Computed values

SCAN gives YInF6 (space group No. 225) a calculated band-gap energy of 6.76 eV.
HSE06 gives CaCu2SiTe4 (space group I-42m) a calculated direct band gap of 2.236 eV and a directionally averaged hole effective mass (harmonic mean) of 0.486 m_0.
PBEsol gives CsRbMg2P2 (space group No. 99) a Debye temperature (elastic) of 253.0 K.
HSEsol predicts that MgCdZnSe3 (space group No. 8) has a calculated direct band gap of 2.235 eV.
PBEsol+D3(BJ) gives diamond cubic Sn (+4.5% biaxial strain in the (001) plane) an electronic DOS in a window of about ±0.2 eV centered on the Fermi energy of 0.099 states/eV per atom, an E_strained − E_unstrained of 23.85 meV per atom and an average in-plane stress (tensile positive) of 2.386 GPa.
MACE-MPA-0+D3(BJ) (machine-learned potential) predicts that monoclinic As2Se3 (space group P21/c) (-3% uniaxial strain along [001]) (remark: doubtful: it relaxed to a cell whose proportions differ from the given one's by over 8%) has an atomic volume of 25.5 Å3/atom. When unstrained As2Se3 (P21/c) is measured, the volume is 25.62 Å³/atom (diffraction).
PET-MAD-S 1.6 (machine-learned potential) predicts that RhSn2 (space group No. 225) (+1% biaxial strain in the (001) plane) has an atomic volume of 21.4 Å3/atom. In experiments on unstrained RhSn2 (I4/mcm), the volume is 19.37 Å³/atom (diffraction).
HSE06 predicts that Cd3Zn2Se4Te (space group No. 8) has a calculated direct band gap of 1.523 eV.
HSE06 gives VRhPtZn (space group I-4m2) a magnetization M of 0.35 μ_B/atom.
HSE06 gives Ti6Nb3NiPd2 (space group Cmmm) a calculated band-gap energy of 0.00 eV.
LDA (VWN) gives LaNb2Ru3 (space group P4/mmm) an electronic DOS in a window of about ±0.4 eV centered on the Fermi energy of 0.698 states/eV per atom.
SevenNet-0 (machine-learned potential) predicts that La3As2Se (space group No. 12) has an atomic volume of 29.1 Å3/atom.